Simulation summary

formula; space group; functional; result; measured
BaIn2Se4; I422, tetragonal; r2SCAN meta-GGA; theoretical E_g^dir 2.46 eV; BaIn2Se4 (Fddd): band gap 2.62 eV (single crystal, 11 K, optical energy gap)
NaAg2Cu2Fe5Se10; P2; HSE06 hybrid DFT; "theoretical E_g^dir 1.72 eV; theoretical E_g^SOC 1.63 eV"; -